DFT results

1. Ta2SrBa3O9 in P63/m, at 6 GPa: HSE06 cell length a 5.997 Å, lattice parameter c 15.04 Å, ρ 7.130 g/cm^3, mean NN distance 2.112 Å, shortest O–X distance (X in the first shell) 1.880 Å, maximum first-shell O–neighbour separation r_max 2.115 Å [observed: Ta2SrBa3O9 (P63/m) at ambient pressure: a = 6.078, c = 15.336 Å (diffraction)]